MACE-MPA-0 (machine-learned potential) predicts that TaWC2 in C2/m (-0.75% biaxial strain in the (001) plane) has a V/N of 10.8 Å^3/atom.
PET-OMAD-S (machine-learned potential) gives monoclinic Mo1 Nb2 W2 in C2/m (-3% biaxial strain in the (001) plane, other dimensions held) an energy difference ΔE with respect to the unstrained lattice of 49.22 meV atom⁻¹ and a mean in-plane stress (negative in compression) of -17.33 GPa.
PBEsol gives monoclinic Na1 Sb1 in P2₁/c an electron effective mass m* of 0.25 mₑ.
HSE06@PBE predicts that monoclinic AlNbO4 in C2/m has a calculated lowest direct band-gap energy E_dir of 5.817 eV.
PBE gives Ru5Co4Ni in P4/mmm (on the lattice of Fe5Co4Ni) a density of states within about 0.2 eV of the Fermi energy of 1.463 states/eV per atom, a spin polarisation in the vicinity of the Fermi level of -47.58 % and a maximum site-projected spin moment of 1.183 μB.
PBEsol gives trigonal Hg2 Pb3 Te6 Zn1 in P3m1 a V/N of 38.0 Å^3/atom.
PET-OMat-S (machine-learned potential) predicts that orthorhombic dinickel germanide has a V/N of 11.9 Å^3/atom.
RPBE predicts that a sheet of InI has a calculated bandgap of 2.32 eV.
PET-OMat-S+D3(BJ) (machine-learned potential) predicts that La2TiO5 in Pnma has a V/N of 15.4 Å^3/atom. As measured, it has a volume of 15.47 Å³/atom (diffraction).
MACE-MPA-0 (machine-learned potential) predicts that orthorhombic O6 Pb1 Sr1 Ti2 in Pmm2 has an arithmetic mean of the Voigt and Reuss shear moduli of 50.01 GPa, a polycrystalline Young's modulus (Hill) of 124.2 GPa, a Hill-averaged Poisson ratio of 0.241, a longitudinal sound speed in the polycrystalline material of 4.831 km s⁻¹, a transverse sound velocity vt of the polycrystalline aggregate of 2.821 km s⁻¹ and a ΘD (elastic) of 397.6 K.
Tersoff (force field) predicts that 2H-gallium monoarsenide (-1.5% biaxial strain in the (0001) plane) has an energy difference ΔE with respect to the unstrained lattice of 4.500 meV atom⁻¹ and a mean in-plane stress (negative in compression) of -2.165 GPa.
PBEsol gives cubic lanthanum cobaltate (at 6 GPa) a lattice parameter a of 3.744 Å, a mass per unit volume of 7.778 g cm⁻³, a mean nearest-neighbour distance of 2.027 Å, a shortest Co–neighbor distance in the first coordination shell of 1.872 Å, a longest Co bond length in the first coordination shell of 1.872 Å and a change in cell volume of -2.612 %. When LaCoO3 (Pm-3m) at ambient pressure is measured, a = 3.82 Å (diffraction). When LaCoO3 (R-3c) at ambient pressure is measured, the density is 7280 kg/m³, or 7.28 g/cm³ (298 K, theoretical density from lattice constants).
PBE predicts that tetragonal Ba2 O9 Pb1 Sn3 in P4/mmm (+2% uniaxial strain along [100]) (remark: doubtful) has a directionally averaged hole effective mass (harmonic mean) of 1.158 mₑ.
PBEsol predicts that Cd4S2SeTe in P3m1 has a lowest q = 0 optical phonon frequency ν_opt (minus sign if imaginary) of 21.33 cm⁻¹.
PBE gives HfGeSi2O8 in Pmmm (+2.4% uniaxial strain along [100]) a V/N of 9.8 Å^3/atom.
PBEsol gives tetragonal Cd1 Mn5 Se1 in P4/mmm (+0.8% biaxial strain in the (001) plane) a lattice parameter a of 3.851 Å, a lattice constant c of 6.763 Å, a mass per unit volume of 7.717 g cm⁻³, a mean nearest-neighbour distance of 2.510 Å, a shortest Cd–neighbor distance in the first coordination shell of 2.701 Å and a longest Cd bond length in the first coordination shell of 2.723 Å.
rVV10 gives monoclinic O2 Pb1 Sn1 in Cm a V/N of 19.1 Å^3/atom.
PBE predicts that orthorhombic Ba3 Nb2 O9 Sn1 in Cmmm has an E_form of -2.59 eV per atom.
revTPSS gives orthorhombic Hf2 O8 V1 Zr1 in Pmm2 a magnetic moment of 0.08 μB/atom.
LDA gives monoclinic ordered Y₃In₀.₅Al₀.₅N₄ in C2/m an E_form of -1.70 eV per atom.
GW (G₀W₀@PBE) predicts that tetragonal ordered InP₀.₅As₀.₅ in P-4m2 has a calculated bandgap of 0.58 eV.
PBE predicts that monoclinic Ir1 Pd2 Pt1 Si4 in Pm has an E_form of -0.64 eV per atom.
r2SCAN+D3(BJ) gives cubic perovskite cesium cadmium trichloride (-3% biaxial strain in the (001) plane) a V/N of 27.5 Å^3/atom. In experiments on unstrained CsCdCl3 (Pm-3m), the volume is 28.12 Å³/atom (diffraction).
r2SCAN predicts that rhombohedral ordered Mg₀.₅Zn₀.₅O in R-3m (-1.5% biaxial strain in the (0001) plane) has a calculated bandgap of 3.46 eV. As measured, Mg0.5Zn0.5O (alloy) has a band gap of 4.5 eV (film, metastable solid solution).